First-principles data

Task: estimate the DFT (r2SCAN) result for As₅In₆Sb in P3m1.
Answer: lattice parameter along the a axis 4.374 Å, cell parameter along the c axis 21.46 Å, density 5.536 g cm⁻³, average nearest-neighbor distance 2.657 Å, shortest center-to-vertex distance in the As coordination polyhedron 2.631 Å and longest As bond length in the first coordination shell 2.667 Å

Task: estimate the DFT (r2SCAN) result for ZrSnGe4Si2O16 in Cm (-2.4% uniaxial strain along [001]).
Answer: lattice parameter along the a axis 8.970 Å, b 5.869 Å, cell parameter along the c axis 9.752 Å, density 5.854 g cm⁻³, average nearest-neighbor distance 1.853 Å and shortest center-to-vertex distance in the Zr coordination polyhedron 2.010 Å

Task: estimate the DFT-PBEsol result for ordered Sn₀.₂₅Ge₀.₇₅ in R3m (+1% strain applied along the [0001] axis).
Answer: lattice parameter along the a axis 4.166 Å, cell parameter along the c axis 20.70 Å, density 5.390 g cm⁻³, average nearest-neighbor distance 2.518 Å, shortest center-to-vertex distance in the Sn coordination polyhedron 2.599 Å and longest Sn bond length in the first coordination shell 2.661 Å

Task: estimate the DFT (r2SCAN) result for Ru₂TaTi in P4/mmm.
Answer: lattice parameter along the a axis 4.406 Å, cell parameter along the c axis 3.118 Å, density 11.82 g cm⁻³, average nearest-neighbor distance 2.699 Å, shortest center-to-vertex distance in the Ru coordination polyhedron 2.699 Å and longest Ru bond length in the first coordination shell 2.699 Å

Task: estimate the DFT-PBE result for Fe₁₀LuSi₂ in Immm.
Answer: lattice parameter along the a axis 4.734 Å, b 8.236 Å and cell parameter along the c axis 8.296 Å

Task: estimate the DFT-PBE result for Br₃Cl₃K₂Ru in R3m ((0001) in-plane biaxial strain of +1%).
Answer: lattice parameter along the a axis 7.342 Å, cell parameter along the c axis 17.53 Å, density 3.199 g cm⁻³, average nearest-neighbor distance 2.671 Å, shortest center-to-vertex distance in the K coordination polyhedron 3.540 Å and longest K bond length in the first coordination shell 3.687 Å

Q: What does DFT-PBE give for chalcopyrite CuGaTe2 in I-42d (+0.75% uniaxial strain along [001])?
A: The lattice parameter along the a axis is 6.077 Å, the cell parameter along the c axis is 12.26 Å, the density is 5.702 g cm⁻³, the average nearest-neighbor distance is 2.617 Å, the shortest center-to-vertex distance in the Cu coordination polyhedron is 2.594 Å and the longest Cu bond length in the first coordination shell is 2.594 Å.
Experimentally, unstrained CuGaTe2 (chalcopyrite, I-42d) has a = 6.012 Å (298 K) and a density of 5.99 g/cm³.

Q: What does PBE+D3(BJ) give for Mo2SeTe3 in P3m1 (+0.75% biaxial strain in the (0001) plane)?
A: The lattice parameter along the a axis is 3.466 Å, the cell parameter along the c axis is 13.40 Å, the density is 7.789 g cm⁻³, the average nearest-neighbor distance is 2.662 Å, the shortest center-to-vertex distance in the Se coordination polyhedron is 2.559 Å and the longest Se bond length in the first coordination shell is 2.559 Å.

Task: estimate the DFT-PBE result for Al₄CrLa in Pmma.
Answer: lattice parameter along the a axis 7.895 Å, b 4.170 Å and cell parameter along the c axis 7.046 Å

Q: What does PBE+D3(BJ) give for BiSbSeTe2 in Cm (-2% biaxial strain in the (001) plane)?
A: The lattice parameter along the a axis is 19.52 Å, the b is 4.164 Å, the cell parameter along the c axis is 7.467 Å, the density is 7.327 g cm⁻³, the average nearest-neighbor distance is 2.939 Å and the shortest center-to-vertex distance in the Se coordination polyhedron is 2.826 Å.

Task: estimate the DFT (r2SCAN) result for ordered NiSi₀.₂₅Ge₀.₇₅ in Pmn2₁ (-1.5% strain applied along the [001] axis).
Answer: lattice parameter along the a axis 3.422 Å, b 10.62 Å, cell parameter along the c axis 5.663 Å, density 7.755 g cm⁻³, average nearest-neighbor distance 2.307 Å and shortest center-to-vertex distance in the Si coordination polyhedron 2.258 Å

Q: What does DFT-PBE give for B2 CoFe in Pm3̄m?
A: The lattice parameter along the a axis is 2.850 Å, the density is 8.232 g cm⁻³, the average nearest-neighbor distance is 2.468 Å, the shortest center-to-vertex distance in the Fe coordination polyhedron is 2.468 Å and the longest Fe bond length in the first coordination shell is 2.468 Å.
In the lab, CoFe (Pm-3m) shows a = 2.85 Å (simple cubic) and a density of 8.23 g/cm³ (wairauite, calculated from X-ray cell).

Q: What does DFT-PBE give for double perovskite MgO₆Sr₂W in I4/m ((001) in-plane biaxial strain of -1%)?
A: The lattice parameter along the a axis is 5.564 Å, the cell parameter along the c axis is 8.111 Å, the density is 6.340 g cm⁻³, the average nearest-neighbor distance is 2.080 Å, the shortest center-to-vertex distance in the W coordination polyhedron is 1.926 Å and the longest W bond length in the first coordination shell is 1.943 Å.
In the lab, unstrained MgO6Sr2W (I4/m) shows a = 5.585, c = 7.946 Å (powder X-ray diffraction).

Task: estimate the DFT-PBEsol result for ReW₃ in P2/m.
Answer: lattice parameter along the a axis 2.720 Å, b 4.435 Å, cell parameter along the c axis 5.193 Å, density 19.86 g cm⁻³, average nearest-neighbor distance 2.707 Å and β (conventional cell) 100.1 degrees

Q: What does rev-vdW-DF2 give for MoSe₅Te₃W₃ in P3m1 ((0001) in-plane biaxial strain of -1%)?
A: The lattice parameter along the a axis is 3.359 Å, the cell parameter along the c axis is 27.09 Å, the density is 8.938 g cm⁻³, the average nearest-neighbor distance is 2.607 Å, the shortest center-to-vertex distance in the Te coordination polyhedron is 2.718 Å and the longest Te bond length in the first coordination shell is 2.726 Å.

Q: What does DFT-PBEsol give for AlAs₄BGa₂ in P3m1 (-1.5% strain applied along the [11̄00] axis)?
A: The lattice parameter along the a axis is 3.795 Å, the cell parameter along the c axis is 12.84 Å, the density is 4.896 g cm⁻³, the average nearest-neighbor distance is 2.297 Å, the shortest center-to-vertex distance in the Ga coordination polyhedron is 2.382 Å and the longest Ga bond length in the first coordination shell is 2.451 Å.

Q: What does PBE+D3(BJ) give for ordered InSe₀.₇₅S₀.₂₅ in P3m1 ((0001) in-plane biaxial strain of +2%)?
A: The lattice parameter along the a axis is 4.066 Å, the cell parameter along the c axis is 16.14 Å, the density is 5.233 g cm⁻³, the average nearest-neighbor distance is 2.642 Å, the shortest center-to-vertex distance in the Se coordination polyhedron is 2.662 Å and the longest Se bond length in the first coordination shell is 2.665 Å.

Task: estimate the DFT-PBE result for cubic FeLaO₃.
Answer: lattice parameter along the a axis 3.869 Å, density 6.961 g cm⁻³, average nearest-neighbor distance 2.095 Å, shortest center-to-vertex distance in the Fe coordination polyhedron 1.934 Å and longest Fe bond length in the first coordination shell 1.934 Å
Experimentally, FeLaO3 (orthorhombic perovskite, Pbnm, Pnma) has a density of 6.705 g/cm³ (powder, XRD Rietveld refinement).

Task: estimate the DFT-PBEsol result for BaZrPI in R3m (-2.4% biaxial strain in the (10-10) plane).
Answer: lattice parameter along the a axis 4.121 Å, cell parameter along the c axis 23.03 Å, density 5.830 g cm⁻³, average nearest-neighbor distance 2.812 Å, shortest center-to-vertex distance in the I coordination polyhedron 3.073 Å and longest I bond length in the first coordination shell 3.124 Å

Task: estimate the DFT (r2SCAN) result for Cs₃O₈Ta in I4̄2m.
Answer: lattice parameter along the a axis 7.443 Å, cell parameter along the c axis 8.289 Å, density 5.118 g cm⁻³, average nearest-neighbor distance 1.918 Å, shortest center-to-vertex distance in the Ta coordination polyhedron 2.009 Å and longest Ta bond length in the first coordination shell 2.065 Å
Experimentally, it has a = 7.38, c = 8.36 Å (K3CrO8 type).

Task: estimate the DFT-PBE result for In₂NP in R3m ((0001) in-plane biaxial strain of +2%).
Answer: lattice parameter along the a axis 3.958 Å, cell parameter along the c axis 38.13 Å, density 5.290 g cm⁻³, average nearest-neighbor distance 2.326 Å, shortest center-to-vertex distance in the N coordination polyhedron 2.183 Å and longest N bond length in the first coordination shell 2.357 Å

Task: estimate the DFT-PBEsol result for Nb3VC2N2 in P3m1.
Answer: lattice parameter along the a axis 2.935 Å, cell parameter along the c axis 11.16 Å, density 7.614 g cm⁻³ and average nearest-neighbor distance 2.180 Å

Q: What does DFT-PBE give for AgAl₅AuCu₃ in Cm?
A: The lattice parameter along the a axis is 12.39 Å, the b is 4.185 Å, the cell parameter along the c axis is 7.358 Å, the density is 6.702 g cm⁻³, the average nearest-neighbor distance is 2.514 Å and the β (conventional cell) is 125.0 degrees.

Task: estimate the DFT-PBE result for Al₂Mo in P4/mmm ((001) in-plane biaxial strain of +1.5%).
Answer: lattice parameter along the a axis 4.632 Å, cell parameter along the c axis 2.742 Å, density 4.232 g cm⁻³, average nearest-neighbor distance 2.691 Å, shortest center-to-vertex distance in the Mo coordination polyhedron 2.691 Å and longest Mo bond length in the first coordination shell 2.742 Å